Computed values

* KNp2Te6 (space group No. 71), +3% biaxial strain in the (001) plane: DFT (r2SCAN) net spin moment 0.78 Bohr magnetons per atom
* TaAlSi (space group P3112): DFT (r2SCAN) calculated VBM–CBM gap 0.00 eV
* Si2CN4 (space group Aea2), -3% biaxial strain in the (010) plane: hybrid DFT (HSE06) maximum first-shell bond length around silicon 1.714 Å, out-of-plane strain ε⊥ for the (010) orientation 0.974 %
* Mg3Hg2STe4 (space group R3m), +3% uniaxial strain along [1-100], other dimensions held: DFT-PBEsol energy difference ΔE with respect to the unstrained lattice 5.385 meV per atom, applied uniaxial stress (σ > 0 for tension) 1.809 GPa
* Ga3Al2N4P (space group No. 160), at 9 GPa: MACE-MPA-0 (machine-learned potential) atomic volume 11.9 Å3/atom
* TiCo2Ge (space group No. 221): DFT-PBEsol calculated VBM–CBM gap 0.00 eV
* FePd2Co2Pt4 (space group No. 8): BEEF-vdW N(E) within ~0.2 eV of EF 0.904 states/eV per atom, spin polarization near EF -43.38 %, highest spin moment of any atom 3.077 μ_B
* CsRbMgCrH6 (space group No. 156), no spin: hybrid DFT (HSE06) (remark: doubtful: it includes the strain energy of another functional's geometry) ΔE vs. ferromagnetic start 2429 meV per Cr atom
* BiOF, ultrathin sheet: DFT (r2SCAN) mean 2D Young's modulus 104.8 N/m
* PtAlIn (space group No. 129), +2.25% uniaxial strain along [100]: hybrid DFT (HSE06) atomic volume 19.5 Å3/atom
* ZrPtS3Se (space group Cm), on the lattice of ZrSnS3Se: r²SCAN+D3(BJ) average distance from each atom to its closest neighbor 2.479 Å, average nearest-neighbor distance at the 6-coordinate Pt site 2.476 Å
* CoPd5Ni6 (space group No. 25): MACE-MPA-0 (machine-learned potential) (remark: without LO-TO splitting) ω_max(Γ) 268 cm^-1
* Hg2Zn6SeSTe6 (space group Cm): SevenNet-l3i5 (machine-learned potential) heat of formation -0.42 eV per atom
* V3Cr2 (space group I4/mmm): WC N(E) within ~0.2 eV of EF 1.179 states/eV per atom
* Hf2TaS5Te (space group No. 8): MACE-MPA-0 (machine-learned potential) (remark: doubtful: it includes the strain energy of another functional's geometry) heat of formation -1.27 eV per atom
* NbV2Ge (space group No. 40), on the lattice of NbV2Si: PET-MAD-S 1.6 (machine-learned potential) K0 173 GPa
* ZrMoGaC (space group No. 156): hybrid DFT (HSE06) N(E) within ~0.4 eV of EF 0.343 states/eV per atom
* Ta3Ni (space group No. 223): hybrid DFT (HSE06) calculated VBM–CBM gap 0.00 eV
* Tl2MnF6 (space group No. 164): DFT (LDA) atomic volume 13.8 Å3/atom
* Nb5Ta (space group No. 189): WC N(E) within ~0.2 eV of EF 1.375 states/eV per atom
* palmierite-type Sr3V2O8, +3% biaxial strain in the (0001) plane: mBJ (remark: doubtful) orientationally averaged effective hole mass (harmonic average) 2.748 m₀
* chalcopyrite LiGaSe2: r²SCAN-L CBM effective mass 0.29 m₀
* ErP (space group No. 225), +1.2% biaxial strain in the (110) plane: DFT-PBEsol (remark: not the ground state) N(E) within ~0.2 eV of EF 2.906 states/eV per atom, mean magnitude of the group velocity on the Fermi surface 0.817 10⁵ m/s, spin polarization near EF -89.81 %, highest spin moment of any atom 2.682 μ_B, energy difference ΔE with respect to the unstrained lattice -30.67 meV per atom, half-trace of the in-plane stress tensor (compression negative) 1.531 GPa [experiment: unstrained ErP (Fm-3m): ordered moment 5.7 μB (powder, for Er, neutron diffraction)]
* CrGa (space group No. 221), -0.8% uniaxial strain along [111]: DFT-PBEsol atomic volume 13.7 Å3/atom [experiment: unstrained CrGa (R-3m): volume 13.78 Å³/atom (diffraction)]